Simulation summary

ordered Rb0.5Cs0.5NaSe0.5S0.5 [Imm2] / DFT-r2SCAN / E_form: -1.30 eV/atom
NbNi2PO7 [Cm] / DFT-r2SCAN (remark: not the ground state; doubtful) / electron effective mass: 2.31 m₀
VTa3Hf2C6 [P3m1] / DFT-PBEsol (remark: without LO-TO splitting) / top zone-centre optical mode: 710 cm⁻¹
GaPd2MgSr [I-4m2] / DFT-HSE06 / calculated band gap Eg: 0.00 eV
CuAsSe [Pnma] / DFT-HSE06 / V/N: 21.8 A^3/atom; vs experimental value: CuAsSe (Pbcn): volume = 21.29 Å³/atom (diffraction)
Ga2MgGeN4 [I-42m] / DFT-PBEsol / total (electronic + ionic) dielectric constant: 9.8
Al2CuIr [P4/mmm] / DFT (LDA) / calculated band gap Eg: 0.00 eV
Ag3PS2Te2 [C2] / MACE-MPA-0 (machine-learned potential) (remark: doubtful: it relaxed to a cell whose proportions differ from the given one's by over 8%) / bulk modulus: 18 GPa
LiAuCa [Imm2], under an applied pressure of 1.5 GPa / BEEF-vdW / electronic density of states near the Fermi level (within about 0.2 eV): 0.476 states/eV per atom
ordered Sr3Si0.5Ge0.5O [Imm2], under an applied pressure of 1.5 GPa / PET-OMAD-S (machine-learned potential) / lowest optical phonon frequency at Γ (imaginary shown as negative): 14.58 cm⁻¹
pyrite-type magnesium peroxide / DFT-r2SCAN / unit-cell parameter a: 4.826 Å / D_calc: 3.327 g cm⁻³ / ⟨dNN⟩: 1.689 Å / shortest bond length from Mg to its first coordination sphere: 2.073 Å / distance from magnesium to the furthest atom in its first coordination sphere: 2.073 Å; vs experimental value: density = 3.3 g/cm³; MgO2 (Pa-3): a = 4.839 Å (nanostructure, powder XRD matched to a JCPDF card)
TaSc3Lu3O12 [R3] / DFT-HSE06 / excess enthalpy over a mechanical mixture of R-3 Sc6TaO12 and R-3 Lu6TaO12: 13.52 meV atom⁻¹
Ni4CuAgAl6 [C2/m] / DFT-HSE06 / electronic density of states near the Fermi level (within about 0.4 eV): 0.234 states/eV per atom / excess enthalpy over a mechanical mixture of Cmmm Ni2CuAl3 and Cmmm Ni2AgAl3: 7.480 meV atom⁻¹
Ta2HfCN2 [I4mm] / optPBE-vdW / electronic density of states near the Fermi level (within about 0.2 eV): 0.284 states/eV per atom
Rb2Cs2HFBr2 [P2/m] / DFT-PBEsol / E_form: -1.61 eV/atom
LaCa4B3O10 [Cm], under an applied pressure of 7.5 GPa / DFT-PBEsol (remark: without LO-TO splitting) / top zone-centre optical mode: 1360 cm⁻¹